Calculated properties

compound, space group, system, theory, V/N [Å³/atom], measured
sulfur, C222_1, ε_biax = -1.5% in the (001) plane, rev-vdW-DF2, 23.5, "unstrained S (Fddd): volume 25.76 Å³/atom (298 K, diffraction)"